Formula; Symmetry; System; Method; Remark; Result; lab value
ordered Cs₀.₂Rb₀.₈F; C2/m; -; PBEsol+D3(BJ); -; volume 21 Å³/atom; -
ordered Ti₀.₅Hf₀.₅Ga₃; P4/mmm; lattice fixed to that of ScHfGa₆; PBEsol+DMFT; -; "largest lasting moment of a d shell in the paramagnet 0.193 μB; largest instantaneous moment of a d shell 1.644 μB; mass enhancement of the quasiparticles 1.097"; -
MgTaCo₂; P4/mmm; -; PET-OMat-S (machine-learned potential); without LO-TO splitting; highest zone-center phonon 290 cm-1; -
Ag2LiGaF6; Fm-3m; -; DD-r2SCANH; -; calculated band gap 6.7 eV; -
In₃Te₄; R3̄m; [11̄00] axis strained uniaxially by -1.5%; r2SCAN+D3(BJ); -; "lattice constant a 4.226 Å; lattice constant c 41.50 Å; density 6.569 g/cm³; mean distance to the nearest neighbour 2.916 Å; shortest distance from In to its first shell of neighbours 2.851 Å; longest distance from In to its first shell of neighbours 3.228 Å"; unstrained In3Te4 (hR7, R-3m): a = 4.27, c = 40.9 Å
ScCl3; Pm-3m; -; PBEsol; -; volume 30 Å³/atom; ScCl3 (R-3): volume 26.11 Å³/atom (293 K, diffraction)
YAgSSe; Cmm2; [010] axis strained uniaxially by +0.75%; PBEsol; -; "energy relative to the unstrained cell 0.342 meV/atom; uniaxial stress, positive in tension 0.659 GPa"; -
Al5NP4; Imm2; -; GFN1-xTB (tight binding); without LO-TO splitting; highest zone-center phonon 471 cm-1; -
Mn₂RuC₆N₆; P3̄1m; -; r²SCAN; not the ground state; volume 14 Å³/atom; -
CaO2; Pna21; -3% biaxial strain in the (001) plane; PBEsol; without LO-TO splitting; highest zone-center phonon 886 cm-1; -
Ti3Co2Ag3; P-62m; -; PBEsol; -; volume 15 Å³/atom; -
ordered Zr₀.₅Ti₂.₅O; Imm2; -; HSE06; doubtful: the cells may differ in a second way, such as a distortion that only some of them made, so their differences needn't come from the stated change; "density of states within about 0.4 eV of the Fermi level 0.342 states/eV per atom; highest zone-centre vibration of the computed cell 615.4 cm⁻¹"; -
MgHfIrRh; F-43m; -; PBEsol; -; "lowest optical phonon at the zone centre (negative if imaginary) 155.3 cm⁻¹; electron-phonon coupling constant λ 0.065; electrons' mean free path at 300 K 46.35 nm"; -
Ca₂SbI; R3̄m; -; PET-OMAD-S (machine-learned potential); -; formation energy -1.3 eV/atom; -
ordered Sn₀.₁Si₀.₉; Imm2; -; r2SCAN0; doubtful; calculated smallest direct gap 1.628 eV; -
Hf₂Ti₃Pt; R3̄m; -; PET-OMAD-S (machine-learned potential); -; formation energy -0.4 eV/atom; -
Ga₂AlBSb₄; P3m1; (0001) biaxial strain, ε = -2%; OFR2; -; "density of states within about 0.2 eV of the Fermi level 0.043 states/eV per atom; energy relative to the unstrained cell 9.243 meV/atom; mean in-plane stress, positive in tension -2.982 GPa"; -
ordered Si₀.₅Sn₀.₅; P6̄m2; (0001) biaxial strain, ε = +0.8%; HSE06; -; "calculated smallest direct gap 0.574 eV; energy relative to the unstrained cell 1.696 meV/atom; mean in-plane stress, positive in tension 1.245 GPa"; -
ordered Sn₀.₂₅Si₀.₇₅; P4̄m2; +3% strain along the [100] axis, no transverse cell relaxation; r²SCAN; -; calculated band gap 0.4 eV; -
ScPdAg; Cmcm; on the lattice of ScPdZn; WC; -; density of states within about 0.2 eV of the Fermi level 0.590 states/eV per atom; -
VNb₂N₃; Cm; lattice fixed to that of TaNb₂N₃; r²SCAN; -; density of states within about 0.2 eV of the Fermi level 0.112 states/eV per atom; -
Cu₂CdSnSeTe₃; Cm; -; r2SCAN+SOC; -; volume 29 Å³/atom; -
TiCrNiAl; F4̄3m; [001] axis strained uniaxially by +2.4%; LDA; -; magnetic moment 0.7 μB/atom; -
Ba2Ga3Sn; Pmm2; -; vdW-DF-C09; -; density of states within about 0.2 eV of the Fermi level 0.485 states/eV per atom; -
cadmium silicon phosphide chalcopyrite; -; -; PBEsol; -; formation energy -0.2 eV/atom; formation enthalpy -108.8 kJ/mol
MgZnO2; P-4m2; -1.5% biaxial strain in the (001) plane; HSE06; -; calculated smallest direct gap 3.423 eV; MgZnO2 (alloy, P63mc): band gap 4.5 eV (film)
WPd₃; I4/mmm; [110] axis strained uniaxially by +1%; WC; -; "density of states within about 0.2 eV of the Fermi level 0.680 states/eV per atom; mean Fermi velocity 3.791 10⁵ m/s"; -
HfO2; P42/nmc; +2.4% biaxial strain in the (100) plane; HSE06; -; calculated band gap 6.3 eV; unstrained HfO2 (phase not stated): band gap 5.68 eV
Zr₅Hg; P4/mmm; -; HSE06; without LO-TO splitting; highest zone-center phonon 190 cm-1; -
ordered Hg₀.₈Cd₀.₂S; I4̄m2; -; TASK; -; electron effective mass 0.08 m_e; -
PtTeClF; P1̄; -; r2SCAN+rVV10; -; volume 21 Å³/atom; -
Mg₂IrCu₃; R3̄m; -; HSE06; -; volume 15 Å³/atom; -